Calculated properties

We ran HSE12s on NiCuPd8Fe (space group Cm, no. 8) (remark: doubtful: the cells may be in different spin or electronic states, so their differences needn't come from the stated change) and found that its magnetic moment per atom is 0.64 μ_B/atom.
When a (010)-oriented surface of PtLu2 (space group Pnma, no. 62) (film thickness 9.2 Å) is calculated with HSEsol, the calculated bandgap energy is 0.00 eV.
When a 2D form of NiMnSTe (space group R3m, no. 160) (1 layer thick) is calculated with rVV10, the heat of formation is -0.24 eV atom⁻¹.
We ran GGA-PBEsol on a (001)-oriented surface of AlNi4 (space group Imma, no. 74) (film thickness 5.9 Å) and found that its magnetic moment per atom is 0.24 μ_B/atom.
When a neutral Ga monovacancy (site 1 of 2) in GaIn2N3 (space group R3, no. 146) (24-atom supercell, referenced to the pure elements) is calculated with r²SCAN, the energy of formation is 7.28 eV.
When PtSe (space group P42/m, no. 84) is calculated with GGA-PBEsol (remark: doubtful: the gap is so narrow that the bands may be crossed or inverted), the calculated bandgap energy is 0.07 eV.
We ran r²SCAN on a neutral Rh monovacancy in RhTi2C (space group R-3m, no. 166) (28-atom supercell, referenced to the pure elements) and found that its energy of formation is 2.44 eV.
When a neutral Li interstitial in Ga4N3P (space group Pmn21) (32-atom cell, from the pure elements) is calculated with N12 (remark: doubtful: it includes the strain energy of another functional's geometry), the energy of formation is 1.62 eV.
When a (111) surface slab of RhIr3 (thickness of about 9 Å, with substitution of the outermost Rh by Fe) is calculated with GGA-PBEsol, the spin polarization around the Fermi energy is -0.39 % and the largest single-site spin moment (m_max) is 2.748 μB.
When a neutral Mg antisite on the Pd site in Ag2PdMg4 (space group R-3m, no. 166) (28-atom supercell, referenced to the pure elements) is calculated with TPSS (remark: doubtful: it includes the strain energy of another functional's geometry), the energy of formation is 1.49 eV.
When InAu2Sb (space group P-6m2) is calculated with GGA-PBEsol, the lowest zone-center optical phonon frequency (negative if imaginary) is 56.81 cm⁻¹.
We ran GGA-PBEsol on B on the C site in GaAuCr4C2 (space group P-6m2, no. 187) (1 out of 8) and found that its spin polarization around the Fermi energy is 1.10 %, its net spin magnetisation per cell is 1.014 μB and its largest single-site spin moment (m_max) is 0.549 μB.
When As on the O site (6-fold site) in antiferrodistortive TiSrO3 (1 out of 24) is calculated with r2SCAN+D3(BJ), the net spin magnetisation per cell is 1 μB and the largest single-site spin moment (m_max) is 0.392 μB.
When a (100)-oriented surface of Bi2Ag2Ba (space group P4/nmm, no. 129) (film thickness 9.9 Å) is calculated with SevenNet-0 (machine-learned potential), the E_surf is 0.29 J/m².
We ran r2SCAN+SOC on the (110) surface of Ti3W2Zn (space group P4/mmm) (9.0 Å film) and found that its N(E) within ~0.2 eV of EF is 1.246 states/eV per atom.
We ran DD-r2SCANH on chalcopyrite InAgTe2 and found that its calculated maximum gap around the Fermi energy is 1.110 eV and its calculated HOMO-LUMO gap is 1.110 eV. When it is measured, the band gap is 1.04 eV.
We ran GGA-PBEsol on Sn4Au2Ni (space group C2/m, no. 12) and found that its K0 is 87 GPa.
When Zn2Hg4CdTe7 (space group Imm2, no. 44) is calculated with HSE12s, the calculated maximum gap around the Fermi energy is 0.669 eV and the calculated HOMO-LUMO gap is 0.669 eV.
When a (110)-oriented surface of Al2Ni2PtCo (space group P4mm, no. 99) (film thickness 8.0 Å) is calculated with GGA-PBEsol, the electron work function is 4.92 eV.
We ran r²SCAN on CdBiO3 (space group R3) and found that its elastic stiffness coefficient c44 is 33.79 GPa, its Poisson's ratio from the Hill-averaged bulk and shear moduli is 0.351, its vL (polycrystal) is 4.440 km s⁻¹, its vt (polycrystal) is 2.126 km s⁻¹ and its Debye temperature from elastic wave velocities is 292.4 K.
We ran r²SCAN on a neutral Co-on-V antisite in MgVCo2 (space group P4/mmm) (32-atom cell, from the pure elements) (remark: doubtful) and found that its energy of formation is 0.74 eV.
When the (100) surface of HfO2 (space group P42/nmc) (7.1 Å film) is calculated with WC (remark: doubtful: the cells may differ in a second way, such as a distortion that only some of them made, so their differences needn't come from the stated change), the calculated minimum direct band gap is 3.841 eV. In experiments on bulk HfO2 (monoclinic, P21/c), the smallest direct gap is 5.61 eV (powder, 300 K, diffuse reflectance).
When the (100) surface of Mg2SnSiAs4 (space group I-4) (15.0 Å film) is calculated with LDA, the E_vac − E_CBM is 3.87 eV.
We ran HSE on a (101) film of TaRu3Ge2 (about 11 Å thick (on the ordered crystal's own axes)) and found that its N(E) within ~0.2 eV of EF is 0.334 states/eV per atom.
When the (10-10) surface of CoPt2 (space group P-62m) (12.6 Å film) is calculated with GGA-PBEsol, the calculated bandgap energy is 0.00 eV.
When a neutral W monovacancy (site 3 of 3) in Mo5W7 (space group Cmmm, no. 65) (W-rich environment, 24 atoms per supercell) is calculated with PET-OMAD-S (machine-learned potential), the energy of formation is 3.34 eV.
When Nb2Pd9Sb (space group P4/mmm) is calculated with r²SCAN, the a is 3.957 Å and the c lattice constant is 12.04 Å.
We ran r²SCAN on a (110)-oriented surface of Mn3CrV4 (space group P4/mmm, no. 123) (film thickness 8.0 Å) and found that its average nearest-neighbor distance is 2.407 Å, its geometric slab thickness excluding atomic radii is 6.087 Å and its minimum atomic pair distance r_min is 2.344 Å.
When a 2D form of SiSTe (space group P21/c, no. 14) (1 layer thick) is calculated with LDA, the calculated minimum direct band gap is 2.075 eV.
When Mg3Cd4S4Se3 (space group P1) is calculated with evGW0@r2SCAN, the calculated maximum gap around the Fermi energy is 2.729 eV and the calculated HOMO-LUMO gap is 2.729 eV.
When a (11-20)-oriented surface of TaHfCN (space group P3m1, no. 156) (film thickness 4.6 Å) is calculated with PET-MAD-S 1.6 (machine-learned potential), the E_surf is 3.27 J/m².
We ran LDA on P on the Se site in Zn3Se2Te (space group I-4m2, no. 119) (1 out of 10) and found that its calculated maximum gap around the Fermi energy is 0.885 eV and its calculated HOMO-LUMO gap is 0.000 eV.